With DD-r2SCANH, we obtain for NaMgTeI (space group #156) a calculated Eg of 4.33 eV. Experimentally, ZnAs (Pbca) at ambient pressure has a band gap of 0.9 eV (diffuse reflectance). With HLE17, we obtain for CdSb-type zinc monoarsenide (at 12 GPa) a calculated Eg of 0.98 eV. With AM05, we obtain for BaSrBi2S5 (space group #8) (+1.2% shear strain between [100] and [010]) a calculated Eg of 1.41 eV. With DD-r2SCANH, we obtain for Cs2CaCd2Se4 (space group #12) (-1% biaxial strain in the (010) plane) a calculated Eg of 3.18 eV. Calculations on Sc6AlGaSi4 (space group #12) (+0.8% biaxial strain in the (001) plane) with hybrid DFT (HSE06) yield a calculated Eg of 0.00 eV. Calculations on SnZnS2 (space group #160) (+0.75% biaxial strain in the (0001) plane) with LC-ωPBE yield a calculated Eg of 5.81 eV. With HISS, we obtain for Co2Ge2Si (space group #164) a calculated Eg of 0.00 eV. Calculations on TiWAl (space group #42) with vdW-DF yield a calculated Eg of 0.00 eV. With hybrid DFT (HSE06), we obtain for Ca2NiPtGa (space group Imm2) (at 4.5 GPa) a calculated Eg of 0.00 eV. Calculations on NiPt3Cu8 (space group #164) with hybrid DFT (HSE06) yield a calculated Eg of 0.00 eV. With DFT (LDA), we obtain for MgHfN2 (space group #166) (-1% uniaxial strain along [0001]) a calculated Eg of 1.11 eV. With HISS+SOC, we obtain for Cs4TeSe (space group P4/mmm) a calculated Eg of 2.70 eV. With DFT (PBEsol), we obtain for B3N2As (space group C222) a calculated Eg of 0.45 eV. With hybrid DFT (HSE06), we obtain for Cs2KCo3Se6 (space group #12) a calculated Eg of 1.59 eV. With HSE12s+SOC, we obtain for NbWAl (space group #74) a calculated Eg of 0.00 eV. Calculations on CrAu5 (space group #65) (-1.5% biaxial strain in the (001) plane) with PBEsol+DMFT yield a calculated Eg of 0.00 eV. Calculations on Ca2Os2Ge2C (space group #12) (+3.6% shear strain between [010] and [001]) with hybrid DFT (HSE06) yield a calculated Eg of 0.00 eV. Experimentally, Li2CoSnS4 (monoclinic, Pc) has a band gap of 2.42 eV. Calculations on Li2CoSnS4 (space group #121) with DFT (LDA) yield a calculated Eg of 0.00 eV. Experimentally, unstrained AlHfPd2 (L2_1, Fm-3m) has a band gap of 0 eV (a metal, no gap). With HSEsol, we obtain for AlHfPd2 (space group P4/mmm) (on the lattice of MgHfPd2) a calculated Eg of 0.00 eV. Calculations on PtNi3 (space group #166) (+4.5% shear strain between [1-100] and [0001]) with hybrid DFT (HSE06) (remark: doubtful: the cell isn't fully relaxed) yield a calculated Eg of 0.00 eV. With M06-HF, we obtain for Ag2BiGaO4 (space group #164) a calculated Eg of 9.00 eV. Calculations on Ga3Al2As4Sb (space group #160) with hybrid DFT (HSE06) yield a calculated Eg of 0.64 eV. With hybrid DFT (HSE06), we obtain for LaGaCO (space group #166) a calculated Eg of 1.67 eV. With DFT (LDA), we obtain for BaCo2Sb2 (space group #69) a calculated Eg of 0.00 eV. Calculations on distrontium silicate (space group #11) with revPBE0 yield a calculated Eg of 6.89 eV. Calculations on HgMg3SeTe3 (space group P3m1) with DFT (LDA) yield a calculated Eg of 0.47 eV. With hybrid DFT (HSE06), we obtain for Ta8AlGaGe2 (space group #89) a calculated Eg of 0.00 eV. Experimentally, unstrained Sb (amorphous) has a band gap of 0.1 eV. Calculations on rhombohedral elemental antimony (+1.5% biaxial strain in the (10-10) plane) with WC yield a calculated Eg of 0.00 eV. With DFT (LDA), we obtain for Pb3SeTe2 (space group #71) (+2% biaxial strain in the (001) plane, other dimensions held) a calculated Eg of 0.44 eV. With PBEsol+DMFT, we obtain for ZrNbW2C2 (space group Pm) a calculated Eg of 0.00 eV. Calculations on Y3As2Se (space group #12) with HSE12s yield a calculated Eg of 0.00 eV. Calculations on ScNbMoGa (space group #99) (+1% biaxial strain in the (110) plane, other dimensions held) with r2SCAN-L yield a calculated Eg of 0.00 eV.